Calculated properties

1. Co₄Au (space group No. 87), ferromagnetic configuration: DFT (LDA) E_f 0.14 eV atom⁻¹
2. BaPb₅ (space group No. 191): DFT (r2SCAN) E_f -0.34 eV atom⁻¹
3. ordered Ge₀.₅Sn₀.₅S₀.₂₅Te₀.₆₂₅Se₀.₁₂₅ (space group No. 10): DFT (PBEsol) volume 25.8 Å³ per atom
4. Mg₂Cu (space group No. 164): vdW-DF2 volume 19.6 Å³ per atom [measured: Mg2Cu (Fddd): volume = 18.22 Å³/atom (diffraction)]
5. ordered Cd₀.₅Hg₀.₅S₀.₂₅Se₀.₇₅ (space group No. 156): DFT (r2SCAN) E_f -0.48 eV atom⁻¹
6. Gd₂NBi (space group No. 129): MS0 net magnetization 3.50 μ_B/atom
7. Sb₂S₂Se (space group No. 71): MVS median energy of optical excitations 2.185 eV
8. Co₃PdNi₂ (space group No. 38): EAM (force field) arithmetic mean of the Voigt and Reuss shear moduli 57.15 GPa, VRH-averaged elastic modulus E 153.9 GPa, Hill-averaged Poisson ratio 0.347, polycrystalline P-wave velocity 5.093 km/s, speed of sound (shear waves, polycrystal) 2.467 km/s, elastic Debye temperature θD 362.5 K
9. LuSnO (space group No. 129): hybrid DFT (HSE06) D(E) averaged from about 0.2 eV below to about 0.2 eV above EF 0.156 states/eV per atom
10. LiGeN (space group No. 62): hybrid DFT (HSE06) theoretical smallest direct gap 3.604 eV
11. MgCu4Sn (space group F-43m), -0.75% uniaxial strain along [001]: DFT (r2SCAN) D(E) averaged from about 0.2 eV below to about 0.2 eV above EF 0.140 states/eV per atom, E_strain 0.399 meV/atom, uniaxial tensile stress (negative in compression) -1.037 GPa
12. Au₂AgPd₇Sn₂ (space group No. 8): HSE03+SOC theoretical energy gap 0.00 eV
13. SrAuCuGe₂ (space group No. 119): OFR2 (remark: doubtful: it includes the strain energy of another functional's geometry) E_f -0.44 eV atom⁻¹
14. ordered In₀.₆Ga₀.₄P₀.₆Sb₀.₄ (space group No. 44): DFT (r2SCAN) density ρ 5.077 g cm⁻³, mean nearest-neighbour distance 2.554 Å, unit-cell parameter a 4.220 Å, b-axis length 4.244 Å, c 29.97 Å, average nearest-neighbor distance at the 4-coordinate P site 2.511 Å
15. PuAl₃ (space group No. 166): DFT (r2SCAN) (remark: not the ground state) D(E) averaged from about 0.4 eV below to about 0.4 eV above EF 0.767 states/eV per atom, spin polarization around the Fermi energy 49.56 %, max. atomic spin moment ms 5.029 Bohr magnetons
16. Bi₂SbAsS₆Se₂ (space group No. 1): DFT (PBEsol) (remark: doubtful) hole effective mass mh* harmonically averaged over directions 1.595 m0
17. BaMo₂O₄ (space group No. 141): hybrid DFT (HSE06) theoretical smallest direct gap 2.542 eV, max. atomic spin moment ms 2.396 Bohr magnetons
18. Ru₂IrO₆ (space group No. 164), biaxial ε∥ = -1.6%, (0001) plane: DFT (PBEsol) D(E) averaged from about 0.2 eV below to about 0.2 eV above EF 0.387 states/eV per atom, E_strain 4.951 meV/atom, mean in-plane stress (negative in compression) -4.685 GPa
19. CsRbNaAs (space group No. 186), pressurized to 2 GPa: DD-r2SCANH theoretical energy gap 1.44 eV
20. B20 RuGe (space group P213), +1.5% uniaxial strain along [001]: DFT (PBEsol) onset energy of strong light absorption (abs. coeff. 10/μm) 0.311 eV, optical reflectivity at a wavelength of 589 nm 53.08 %, refractive index at a wavelength of 589 nm 4.312, imaginary part of the refractive index at 589 nm 2.922, refractive index at a wavelength of 193 nm 2.329, imaginary part of the refractive index at 193 nm 2.922
21. Rb₂LiAlH₆ (space group No. 225): DFT (PBEsol) effective mass of electrons 0.46 m0
22. Mn₂InN (space group No. 194): v2-sregTM (remark: not the ground state) D(E) averaged from about 0.2 eV below to about 0.2 eV above EF 0.665 states/eV per atom, spin polarization around the Fermi energy -47.86 %, max. atomic spin moment ms 1.987 Bohr magnetons
23. Cs₃O₄F (space group No. 139), pressurized to 4 GPa: DFT (PBEsol) D(E) averaged from about 0.2 eV below to about 0.2 eV above EF 1.125 states/eV per atom
24. PtTeO (space group No. 129), lattice fixed to that of NiTeO: DFT (PBEsol) D(E) averaged from about 0.4 eV below to about 0.4 eV above EF 0.517 states/eV per atom